W<sub>2</sub>ZnMgO<sub>8</sub> (P2), vanadium-for-W substitution (site 1 of 2), site fraction 1/8
functional: PBE
remark: doubtful
substitution energy: 2.02 eV

zincblende BP (F-43m), (110)-oriented surface, film 20.9 angstroms in thickness
functional: rSCAN
computed energy band gap: 0.60 eV
experiment: bulk BP (F-43m): band gap = 2.0 eV (300 K)

chalcopyrite ZnSiAs2 (I-42d)
functional: PBEsol
a: 5.593 angstrom
length of lattice vector c: 10.93 angstrom
density ρ: 4.726 g/cm³
avg. NN distance r<sub>NN</sub>: 2.388 angstrom
shortest interatomic distance: 2.371 angstrom
experiment: a = 5.606 Å, density = 4.7 g/cm³ (chalcopyrite)

Sn<sub>5</sub>CdO<sub>6</sub> (Pmm2), N-for-O substitution (N<sub>O</sub>) (site 1 of 4), site fraction 1/12
functional: LDA
remark: doubtful: it includes the strain energy of another functional's geometry
substitution energy: 3.49 eV

Au (Fm-3m), (110) surface, 5.7 Å film
functional: LDA
avg. NN distance r<sub>NN</sub>: 2.737 angstrom
vertical distance between the film's topmost and bottommost nuclei: 4.015 angstrom
shortest interatomic distance: 2.737 angstrom

GeSnO<sub>4</sub> (Cmmm), (100)-oriented surface, film 13.1 angstroms in thickness
functional: MACE-MPA-0+D3(BJ) (machine-learned potential)
surface energy per unit area: 1.29 J/m^2

Mo<sub>3</sub>WS<sub>8</sub> (Pmm2), neutral W-on-Mo antisite (W<sub>Mo</sub>) (site 1 of 3), 24-atom simulation cell, with respect to the elemental phases
functional: PBE+D3(BJ)
E<sub>f</sub>: 0.19 eV

Al5CuMoW (#123), neutral copper-on-aluminum antisite (next to 8 Al and 4 W), 32-atom cell, from the pure elements
functional: PBE
E<sub>f</sub>: 0.76 eV

FeNiB2 (P21/m), (010) surface, 9.0 Å film
functional: PBEsol
remark: doubtful
workfunction: 5.30 eV

HgCd<sub>4</sub>MgSe<sub>3</sub>S<sub>3</sub> (Cm)
functional: AM05
computed energy band gap: 0.91 eV

RuHf, slab model of the (110) surface, ~9 Å thick
functional: PBEsol
average DOS within approximately ±0.2 eV of the Fermi level: 0.585 states/eV per atom

AuIn2 (Fm-3m)
functional: PBE
atomic volume: 24.9 Å³/atom
experiment: volume = 22.91 Å³/atom (diffraction)

CoNiB (Fmmm)
functional: SevenNet-l3i5 (machine-learned potential)
remark: without LO-TO splitting
top zone-centre optical mode: 539 cm^-1

Y2O3 (R-3c), (0001) surface, 7.5 Å film
functional: PBE
surface energy per unit area: 1.33 J/m^2
experiment: Y2O3 (cubic, Ia-3): mean surface energy = 1.66 J/m² (surface enthalpy)

rocksalt SnAs (Fm-3m), (001)-oriented surface, film 17.2 angstroms in thickness
functional: PBEsol
remark: doubtful
average DOS within approximately ±0.2 eV of the Fermi level: 0.491 states/eV per atom

Cd<sub>4</sub>H<sub>5</sub>F<sub>3</sub> (P-43m)
functional: rSCAN
hole effective mass (harmonic mean over directions): 0.481 m₀

Li2MgAg4Zn (R-3m)
functional: PBE
average DOS within approximately ±0.2 eV of the Fermi level: 0.304 states/eV per atom
VRH shear modulus G: 17.91 GPa
aggregate Young's modulus Y (VRH): 48.79 GPa
C<sub>11</sub>: 98.68 GPa
C<sub>12</sub>: 45.88 GPa
C<sub>13</sub>: 33.21 GPa

B11 CuTi, (110)-oriented surface, film 4.4 angstroms in thickness
functional: PET-MAD-S 1.6 (machine-learned potential)
surface energy per unit area: 2.04 J/m^2

Zr3C2 (R-3c), (0001) surface, 5.4 Å film
functional: r²SCAN
workfunction: 4.21 eV

W<sub>4</sub>Se<sub>5</sub>S<sub>3</sub> (Cm), P-for-Se substitution (P<sub>Se</sub>) (site 3 of 5), site fraction 1/10
functional: PBE+D3(BJ)
computed width of the largest electronic gap close to E<sub>F</sub>: 0.620 eV
computed ε(lowest unoccupied) − ε(highest occupied): 0.000 eV

PbFCl-type PbFI, two-dimensional (2D) nanosheet, 1 layer thick
functional: rev-vdW-DF2
computed energy band gap: 2.26 eV

SnGeSeTe (Pm), two-dimensional (2D) nanosheet, 1 layer thick
functional: LDA
remark: doubtful: it includes the strain energy of another functional's geometry
E<sub>form</sub>: -0.11 eV/atom

Pb4SeS3 (Pm-3m)
functional: rVV10+SOC
bulk modulus B: 53 GPa

ZnHgSeTe (P3m1), neutral native Hg interstitial (Hg<sub>i</sub>), 36 atoms per supercell
functional: r²SCAN
remark: doubtful
total spin moment m<sub>s</sub> of the cell: 0.249 μ_B
largest single-site spin moment (m<sub>max</sub>): 0.065 μ_B